When Ag2Ta4O11 (R-3c) is measured, the band gap is 3.9 eV (powder). With r2SCANh, we obtain for Ag2Ta4O11 [R-3c] a computed E_g (direct) of 3.89 eV, a mass density of 9.05 g/cm3 and an energy above the lowest-energy combination of other phases of -15 meV per atom. Calculations on Sn2SiS4 [P2_1/c] with a learned potential, on slabs that it relaxed and DFT didn't yield an area-weighted surface energy of the Wulff shape (MLIP-relaxed slabs, no DFT relaxation) of 0.28 J/m², an area fraction of the dominant facet family in the Wulff shape (MLIP-relaxed slabs, no DFT relaxation) of 39 %, an equilibrium crystal shape (ECS) flatness (slabs relaxed by ML potential, not DFT) of 1.7, an equilibrium crystal shape (ECS) elongation from MLFF-relaxed slabs without DFT relaxation of 1.1 and a Wulff shape sphericity (MLIP-relaxed slabs, no DFT relaxation) of 0.87. Calculations on Ti2WO7 [C2/m] with r2SCAN+U yield a volume per atom of 12.7 Å3/atom. With HSE, we obtain for Pd6Cu2AsS [P2] a computed energy gap of 0.00 eV. With r²SCAN, we obtain for Ti2AuB3 [P-3m1] a computed energy gap of 0.00 eV. Calculations on interstitial Cu in Nb9VO25 [I-4] with r²SCAN yield a V(host + one Cu atom) − V(host) of 8.7 Å^3 and a total magnetic moment of the cell with one extra Cu atom relative to the pristine cell of 0.00 μB. With r2SCAN+rVV10, we obtain for a (51-2) slab of CuCdAlTe3 [Cm] a specific surface energy of 0.47 J/m². When InTe (tetragonal TlSe-type, I4/mcm) is measured, the band gap is 0.4 eV (77 K, scanning tunnelling spectroscopy). With r2SCAN+rVV10, we obtain for InTe [P-6m2] a computed energy gap of 0.75 eV. With HSEsol, we obtain for BaMg16Zn15Te32 [C2] a net magnetic moment μ of 0.00 μB/atom. With r²SCAN, we obtain for Hf10B5Se6 [P-3m1] a formation energy from the elements of -1.16 eV atom⁻¹. Calculations on SrCa3CdO5 [Cm] with HSE yield a computed E_g (direct) of 4.42 eV. Experiment gives TeO2 (amorphous) a Young's modulus of 50.7 GPa (298 K, ultrasonic). Experiment gives TeO2 (tetragonal, P41212) a shear modulus of 20.42 GPa (293 K, Hill average from single-crystal constants, ultrasonic pulse). Calculations on TeO2 [P3_221] with r2SCAN+rVV10 yield a G-modulus of 25 GPa and a Young's modulus (Y) of 61 GPa.